Within rVV10, InGeS3 (P-31m) (remark: without LO-TO splitting) is found to have a highest phonon wavenumber at q = 0 (without LO–TO splitting) of 335 cm⁻¹.

hexagonal BN (+4.5% shear strain between [1-100] and [0001]) was studied in rev-vdW-DF2 (remark: doubtful: the differences between the cells may be largely numerical noise or rounding; without LO-TO splitting), where its highest phonon wavenumber at q = 0 (without LO–TO splitting) equals 1354 cm⁻¹. Measurements on unstrained BN (hexagonal, AA' stacking, P63/mmc) find a highest zone-centre phonon of 1367 cm⁻¹ (infrared spectroscopy).

GeBr2 (P2_12_12_1) was studied in rVV10 (remark: without LO-TO splitting), where its highest phonon wavenumber at q = 0 (without LO–TO splitting) equals 159 cm⁻¹.

Hf4CN3 (P4/mmm) was studied in MACE-MPA-0 (machine-learned potential) (remark: without LO-TO splitting), where its highest phonon wavenumber at q = 0 (without LO–TO splitting) equals 517 cm⁻¹.

Ag2Au3Sr (P6/mmm) was studied in DFT-PBEsol (remark: without LO-TO splitting), where its highest phonon wavenumber at q = 0 (without LO–TO splitting) equals 187 cm⁻¹.

Hg3Mg2STe4 (R3m) was studied in PET-OMat-S (machine-learned potential) (remark: without LO-TO splitting), where its highest phonon wavenumber at q = 0 (without LO–TO splitting) equals 260 cm⁻¹.

Within CHGNet 0.3.0 (machine-learned potential), tetragonal YC2 (I4/mmm) (-1% uniaxial strain along [110]) (remark: without LO-TO splitting) is found to have a highest phonon wavenumber at q = 0 (without LO–TO splitting) of 1598 cm⁻¹.

Within MACE-MPA-0 (machine-learned potential), CdLuPO (R-3m) (remark: without LO-TO splitting) is found to have a highest phonon wavenumber at q = 0 (without LO–TO splitting) of 474 cm⁻¹.

Within MACE-MPA-0 (machine-learned potential), LaEr2Ga (P4/mmm) (remark: without LO-TO splitting) is found to have a highest phonon wavenumber at q = 0 (without LO–TO splitting) of 134 cm⁻¹.

Within DFT (LDA), Hf2Al (P63/mmc) (remark: without LO-TO splitting) is found to have a highest phonon wavenumber at q = 0 (without LO–TO splitting) of 311 cm⁻¹.

Sn5S2Se2Te (R3m) was studied in DFT-PBEsol (remark: without LO-TO splitting), where its highest phonon wavenumber at q = 0 (without LO–TO splitting) equals 216 cm⁻¹.

Within DFT-PBEsol, Na3SbSe4 (I-42m) (remark: without LO-TO splitting) is found to have a highest phonon wavenumber at q = 0 (without LO–TO splitting) of 247 cm⁻¹.

Within DFT (r2SCAN), Al5GaN6 (P31m) (remark: without LO-TO splitting) is found to have a highest phonon wavenumber at q = 0 (without LO–TO splitting) of 743 cm⁻¹.

Al4PAs2Sb (R3m) was studied in GFN1-xTB (tight binding) (remark: without LO-TO splitting), where its highest phonon wavenumber at q = 0 (without LO–TO splitting) equals 456 cm⁻¹.

MnCu4In (F-43m) (+2% uniaxial strain along [110]) was studied in DFT (r2SCAN) (remark: without LO-TO splitting), where its highest phonon wavenumber at q = 0 (without LO–TO splitting) equals 326 cm⁻¹.

Within vdW-DF2, Al2CuPd (Fm-3m) (remark: without LO-TO splitting) is found to have a highest phonon wavenumber at q = 0 (without LO–TO splitting) of 236 cm⁻¹.

Within HISS, kotulskite (PdTe) (P6_3/mmc) (-0.75% uniaxial strain along [0001]) (remark: without LO-TO splitting) is found to have a highest phonon wavenumber at q = 0 (without LO–TO splitting) of 190 cm⁻¹.

Within EAM (force field), AlCuMo2 (P4/mmm) (on the lattice of Ti2CuAl) (remark: doubtful: it relaxed to a cell whose proportions differ from the given one's by over 8%; without LO-TO splitting) is found to have a highest phonon wavenumber at q = 0 (without LO–TO splitting) of 270 cm⁻¹.

Within SevenNet-0 (machine-learned potential), SrGeF6 (Fm-3m) (remark: without LO-TO splitting) is found to have a highest phonon wavenumber at q = 0 (without LO–TO splitting) of 623 cm⁻¹.

Within MACE-MPA-0+D3(BJ) (machine-learned potential), ZnLiBO3 (P-1) (remark: without LO-TO splitting) is found to have a highest phonon wavenumber at q = 0 (without LO–TO splitting) of 1236 cm⁻¹.

Within DFT-PBEsol, LaRu2SiAs (I4mm) (remark: without LO-TO splitting) is found to have a highest phonon wavenumber at q = 0 (without LO–TO splitting) of 378 cm⁻¹.

Within DFT-PBEsol, GaIn3P3Sb (R3m) (-3% uniaxial strain along [1-100]) (remark: without LO-TO splitting) is found to have a highest phonon wavenumber at q = 0 (without LO–TO splitting) of 349 cm⁻¹.

Within PET-OMAD-S (machine-learned potential), CdRbClBr2 (P2_1/m) (remark: without LO-TO splitting) is found to have a highest phonon wavenumber at q = 0 (without LO–TO splitting) of 251 cm⁻¹.

Within SevenNet-0+D3(BJ) (machine-learned potential), PtSnTiS6 (R3) (+2.4% biaxial strain in the (0001) plane, other dimensions held) (remark: doubtful: it relaxed to a cell whose proportions differ from the given one's by over 8%; without LO-TO splitting) is found to have a highest phonon wavenumber at q = 0 (without LO–TO splitting) of 318 cm⁻¹.